Computed values

Formula, Symmetry, Case, measured, Method, Remark, Result
CaZn2PBr3, Pm, -, -, WC, -, m_e* 0.19 mₑ
AlGeTe3, P-31m, -, -, rev-vdW-DF2, doubtful, direction-averaged hole mass m_h (harmonic mean) 0.550 mₑ
TiSi3C4, P-4m2, -, -, AK13, -, direction-averaged optical dielectric constant 8.509; static refractive index n(0) averaged over directions 2.917
CoNi2Ag, R-3m, -, -, GGA-PBEsol, -, "near-Fermi-level density of states (DOS, window half-width ≈ 0.2 eV) 1.205 states/eV per atom; mean Fermi speed 2.900 10⁵ m/s; near-E_F spin polarization -72.11 %; largest local magnetic moment (spin contribution) 1.780 μ_B"
Ba3P2, P-3m1, -, -, revM06, doubtful, theoretical VBM–CBM gap 1.76 eV
FeRhCoSi, F-43m, -, -, HISS, -, min. optical phonon freq. at Γ (imag. as negative) 227.1 cm⁻¹
RbKNa4H6, C2/m, -, -, TASK, -, theoretical VBM–CBM gap 5.64 eV
KAlSeTe, I212121, -, -, GGA-PBEsol, -, direction-averaged hole mass m_h (harmonic mean) 0.565 mₑ; shear modulus (VRH average) 7.77 GPa; Hill-averaged Young's modulus 20.94 GPa; polycrystalline Poisson's ratio ν (Hill average) 0.347; polycrystalline longitudinal elastic wave velocity v_l 3.053 km/s
B19 MoIr, -, +1% isotropic strain within the (001) plane, unstrained MoIr (Pmma): volume = 14.64 Å³/atom (diffraction), r²SCAN, -, average volume per atom 14.9 Å³ per atom
RbCu4P3, R-3m, -, -, MACE-MPA-0 (machine-learned potential), -, shear modulus (VRH average) 27.62 GPa; Hill-averaged Young's modulus 71.69 GPa; elastic stiffness constant C11 102.2 GPa; elastic stiffness constant C12 47.68 GPa; elastic stiffness constant C13 33.00 GPa; elastic stiffness constant C33 101.2 GPa
ordered Zn0.2Cd0.8Se, R3m, -, -, HSE, -, theoretical VBM–CBM gap 1.56 eV
Al3As2Sb, P3m1, -, -, r²SCAN, -, lattice constant a 4.121 angstrom; c 20.40 angstrom; calculated density 3.902 g/cm^3; mean distance to the closest neighbouring atom 2.505 angstrom; minimum first-shell coordination distance d_min of Sb 2.593 angstrom; distance from Sb to its farthest first-shell neighbor 2.671 angstrom
LiAgGa2S4, I-4, on the lattice of LiAgGa2Se4, -, r²SCAN, without LO-TO splitting, ω_max(Γ) 313 cm⁻¹
PtTe5, P2/m, shear strain of +2.25% between the [010] and [100] directions, -, HSE, -, min. optical phonon freq. at Γ (imag. as negative) 23.68 cm⁻¹
Cd2B, P-3m1, -, -, r²SCAN, -, formation energy per atom 0.27 eV/atom
LaYTl2S4, P2/m, -, -, DSH, -, theoretical VBM–CBM gap 2.56 eV